Calculated properties

* CdCu2O4 in I4_1/a, Se_O center, x_Se = 6.25%: HSE06 calculated widest gap near the Fermi level 1.140 eV, calculated gap between filled and empty levels 1.140 eV
* β-moly disilicide: HSE06 calculated widest gap near the Fermi level 0.569 eV, calculated gap between filled and empty levels 0.569 eV
* BeGePAs in I2_12_12_1, C_P center, 1-in-16 replacement: HSE06 calculated widest gap near the Fermi level 1.354 eV, calculated gap between filled and empty levels 0.000 eV
* cesium nonachlorodibismuthate in P321, Sb_Bi center, 1-in-4 replacement: TASK calculated widest gap near the Fermi level 3.853 eV, calculated gap between filled and empty levels 3.853 eV [experimental value: undoped Cs3Bi2Cl9 (Pnma): optical gap 3.02 eV (UV-vis absorption)]
* MnKRb2F6 in I4/m, neutral V_F center (4-fold site), periodic cell with 30 atoms: r²SCAN (remark: doubtful) calculated widest gap near the Fermi level 1.398 eV
* palmierite-type strontium orthovanadate, Nb_V center, 1-in-4 replacement: HISS calculated widest gap near the Fermi level 6.036 eV, calculated gap between filled and empty levels 6.036 eV [experimental value: undoped Sr3V2O8 (R-3m): band gap 3.45 eV (powder, 295 K, UV-visible diffuse reflectance)]
* ordered AlP0.5As0.5 in C222, Ge_As center (site 1 of 2), 1-in-12 replacement: HSE06 calculated widest gap near the Fermi level 1.776 eV, calculated gap between filled and empty levels 0.000 eV
* titanium trisulphide in P2_1/m: v2-sregTM calculated widest gap near the Fermi level 0.388 eV, calculated gap between filled and empty levels 0.388 eV [experimental value: band gap 1.0 eV]
* delafossite silver indium oxide, P_In center, 1-in-7 replacement: HISS calculated widest gap near the Fermi level 1.886 eV, calculated gap between filled and empty levels 0.000 eV [experimental value: undoped AgInO2 (3-layer polytype, R-3m): band gap 2.05 eV (powder, diffuse reflectance)]
* Zn2RbBO3Br2 in R32, Ga_Zn center, 1-in-8 replacement: r2SCAN0 calculated widest gap near the Fermi level 2.906 eV, calculated gap between filled and empty levels 2.504 eV, net spin moment of the cell 1 μB [experimental value: undoped Zn2RbBO3Br2 (R32): optical gap 5.79 eV (UV absorption edge)]
* InGa3Se3S, Fe substituting for Ga (next to 1 In, 1 S and 2 Se) in a sheet, 1 in 12: HSE06 (remark: doubtful) calculated widest gap near the Fermi level 1.401 eV
* rock-salt zinc monoxide in Fm-3m: WC calculated widest gap near the Fermi level 0.887 eV, calculated gap between filled and empty levels 0.887 eV [experimental value: ZnO (wurtzite, P63mc): band gap 3.35 eV (300 K, direct)]
* Ga5P4Sb in Cm: LMBJ calculated widest gap near the Fermi level 1.420 eV, calculated gap between filled and empty levels 1.420 eV
* AlGa4In2Sb7 in Imm2: HSE06 calculated widest gap near the Fermi level 0.632 eV, calculated gap between filled and empty levels 0.632 eV
* K2NiF4-type distrontium titanate, Cd_Sr center, 1-in-10 replacement: HSE06 calculated widest gap near the Fermi level 3.604 eV, calculated gap between filled and empty levels 3.604 eV [experimental value: undoped Sr2TiO4 (Ruddlesden-Popper n=1 layered perovskite, tetragonal, I4/mmm): band gap 3.33 eV (powder, UV-Vis diffuse reflectance)]
* InYSe3 in R3m, As_Se center (next to 1 In), 1-in-21 replacement: LDA calculated widest gap near the Fermi level 0.269 eV, calculated gap between filled and empty levels 0.000 eV
* CaTi2O4-type magnesium aluminium oxide, Na_Al center, x_Na = 25%: B1WC calculated widest gap near the Fermi level 4.358 eV, calculated gap between filled and empty levels 0.000 eV, net spin moment of the cell 2 μB, largest spin moment on one atom 0.579 μB
* Ga2B3P5 in Imm2: r²SCAN calculated widest gap near the Fermi level 0.414 eV, calculated gap between filled and empty levels 0.414 eV
* SnTiBa2O6 in Fm-3m, S_O center, 1-in-24 replacement: vdW-DF3-opt1 calculated widest gap near the Fermi level 2.245 eV, calculated gap between filled and empty levels 2.245 eV
* SnCd2Si2O8 in C2/m: vdW-DF2 calculated widest gap near the Fermi level 1.200 eV, calculated gap between filled and empty levels 1.200 eV
* HfCs2BrI5 in I4mm, Cl_Br center, 1-in-4 replacement: r2SCANh calculated widest gap near the Fermi level 3.097 eV, calculated gap between filled and empty levels 3.097 eV
* potassium monophosphide in P2_12_12_1: TM calculated widest gap near the Fermi level 1.177 eV, calculated gap between filled and empty levels 1.177 eV
* baddeleyite (zirconium(IV) oxide), Ca_Zr center, 1-in-8 replacement: GW (G₀W₀@r2SCAN) calculated widest gap near the Fermi level 3.281 eV, calculated gap between filled and empty levels 1.425 eV [experimental value: undoped ZrO2 (monoclinic, P21/c): band gap 5.83 eV (direct)]
* 4H-stannic sulfide: RS-DDH calculated widest gap near the Fermi level 2.271 eV, calculated gap between filled and empty levels 2.271 eV [experimental value: band gap 2.22 eV (4-layer polytype, optical absorption)]
* ordered Sn0.0625Ge0.375Si0.5625 in Pm: B3LYP calculated widest gap near the Fermi level 1.167 eV, calculated gap between filled and empty levels 1.167 eV
* nickel(II) selenate in Cmcm, Nb_Se center, 1-in-6 replacement: HSE06 calculated widest gap near the Fermi level 2.649 eV, calculated gap between filled and empty levels 0.687 eV, net spin moment of the cell 11 μB, largest spin moment on one atom 1.742 μB
* KNa2YCl6 in R3, Te substituting for Cl (site 1 of 2), 1 in 18: GW (G₀W₀@r2SCAN) (remark: doubtful) calculated widest gap near the Fermi level 3.062 eV
* InSc4Y2N7 in Imm2: HSE06 calculated widest gap near the Fermi level 1.413 eV, calculated gap between filled and empty levels 1.413 eV
* Ba2SrTi3O9 in Cmm2: HSE06 calculated widest gap near the Fermi level 3.287 eV, calculated gap between filled and empty levels 3.287 eV
* Ti2HfO6 in P1: r2SCAN+rVV10 calculated widest gap near the Fermi level 2.781 eV, calculated gap between filled and empty levels 2.781 eV
* Al2Mg2Se5 in P-3m1: HSE06+D3(BJ) calculated widest gap near the Fermi level 2.215 eV, calculated gap between filled and empty levels 2.215 eV
* Hf2NaN3 in P-3m1, O_N center (3-fold site), x_O = 16.7%: HSE06 calculated widest gap near the Fermi level 1.745 eV, calculated gap between filled and empty levels 0.000 eV